Simulation summary

Formula & Symmetry & System & Theory & Remark & Result & observed \\
\hline
YTiGe & #129 & - & r2SCAN & - & lowest ω$_{opt}$(Γ) (< 0 if imaginary) 112.0 1/cm & - \\
Li$_{2}$CdSnS$_{4}$ & #121 & +3% biaxial strain parallel to (001) & PBEsol & without LO-TO splitting & highest Γ-point phonon frequency 385 1/cm & - \\
Cs2TlTaSe4 & I-42m & - & MACE-MPA-0+D3(BJ) (machine-learned potential) & - & ω$_{max}$(Γ) of the simulation cell 262.7 1/cm & - \\
MnNi$_{2}$Al & #225 & - & r²SCAN+rVV10 & - & density of states within about 0.2 eV of the Fermi energy 0.665 states/eV per atom; mean Fermi speed 4.366 10⁵ m/s; spin polarization near the Fermi level -50.15 %; largest local magnetic moment (spin contribution) 3.724 Bohr magnetons & - \\
GaBP$_{2}$ & #156 & - & PET-OMAD-S (machine-learned potential) & without LO-TO splitting & highest Γ-point phonon frequency 698 1/cm & - \\
Cs$_{3}$Ag$_{3}$P$_{2}$ & #166 & - & PBEsol & - & static dielectric constant κ 12.9 & - \\
GeSiN$_{2}$O & #8 & +1% biaxial strain parallel to (001) & r2SCAN & - & cell length a 10.28 Å; unit cell dimension b 3.008 Å; lattice constant c 4.756 Å; crystal density 3.691 g/cm3; mean nearest-neighbor separation 1.700 Å; min. N–1NN distance 1.734 Å & - \\
Ga$_{4}$AlInAs$_{2}$Sb$_{4}$ & #5 & - & HISS & - & m$_{e}$* 0.07 m0 & - \\
MnCo$_{2}$Pd & #99 & 6 GPa & AM05 & - & average volume per atom 11.9 Å3/atom & - \\
Cd$_{6}$TeS$_{5}$ & #8 & - & HSE06+D3(BJ) & - & bulk modulus B$_{0}$ 33 GPa & - \\
Mg2Ga2O5 & R3m & - & r2SCAN & - & computed bandgap energy 3.17 eV & - \\
wurtzite ZnS & P63mc & +6.75% shear strain between [1-100] and [0001] & LDA & without LO-TO splitting & highest Γ-point phonon frequency 347 1/cm & unstrained ZnS (F-43m): highest zone-centre phonon = 277 cm⁻¹ (Raman scattering at room temperature) \\
Te$_{4}$SbAs$_{3}$I$_{4}$ & #8 & - & LDA & - & direction-averaged hole mass m$_{h}$ (harmonic mean) 0.539 m0 & - \\
W3VC4 & Cmm2 & - & PBEsol & - & θ$_{D}$ from the mean sound velocity 647.8 K & - \\
HfGaGe & #74 & - & HSE06 & - & average volume per atom 17.8 Å3/atom & - \\
Ti$_{2}$NbSn & #40 & in the Ti$_{2}$VSn lattice & r²SCAN+SOC & doubtful: the average over energy may be far from the value at the Fermi level itself, and can even change the other way & density of states within about 0.2 eV of the Fermi energy 1.304 states/eV per atom & - \\
ordered AlSe$_{0.75}$S$_{0.25}$ & #8 & - & rVV10 & - & bulk modulus B$_{0}$ 32 GPa & - \\
La$_{2}$InSi$_{2}$ & #71 & - & PBEsol & - & density of states within about 0.2 eV of the Fermi energy 0.686 states/eV per atom; Hill-averaged shear modulus G$_{H}$ 43.60 GPa; isotropic Young's modulus in the Voigt–Reuss–Hill (VRH) scheme 108.8 GPa; polarization-averaged intraband plasma energy 3.387 eV; direction-averaged ρλ 20.34 10⁻¹⁶ Ω m²; Poisson's ratio (Hill) 0.248 & - \\
InAlN2 & P3m1 & at 7.5 GPa & LDA & - & computed bandgap energy 1.14 eV & Al0.5In0.5N (alloy, wurtzite, P63mc): optical gap = 2.56 eV (film, sputtered on sapphire, degenerate n-type 10^20-10^21 cm-3, Burstein-Moss shifted) \\
orthorhombic Bi$_{2}$SiO$_{5}$ & #36 & - & HISS & - & computed bandgap energy 4.63 eV & - \\
YNiZn$_{4}$ & #187 & - & HSE06 & doubtful: it includes the strain energy of another functional's geometry & formation enthalpy -0.36 eV atom⁻¹ & - \\
NbCu$_{2}$ & #139 & - & r2SCAN & - & lowest ω$_{opt}$(Γ) (< 0 if imaginary) 157.9 1/cm & - \\
Tl$_{2}$HSBr & #11 & - & MACE-MPA-0 (machine-learned potential) & - & formation enthalpy -0.58 eV atom⁻¹ & - \\
In$_{4}$Al$_{2}$P$_{3}$As$_{3}$ & #156 & 4 GPa & PET-OMat-S (machine-learned potential) & - & lowest ω$_{opt}$(Γ) (< 0 if imaginary) 28.17 1/cm & - \\